auricupride (AuCu₃) / revPBE / second-order elastic constant C33: 162 GPa / second-order elastic constant C44: 61.1 GPa / second-order elastic constant C66: 61.1 GPa; vs experimental value: C44 68 GPa (L1_2, single crystal, 298 K)
braunite Mn₇SiO₁₂ / PET-OMat, Reuss's bound at 300 K, on a structure that the potential relaxed and DFT didn't / bulk modulus B: 155 GPa
GdFeO3 [Pnma] / B3LYP (remark: without LO-TO splitting) / maximum zone-center phonon frequency (no LO-TO splitting): 632 1/cm; vs experimental value: highest zone-centre phonon 640.5 cm⁻¹ (powder, 80 K, Raman)
NbCuK₂S₄ [Fddd, orthorhombic] / HSE06 / formation energy: -1.18 eV atom⁻¹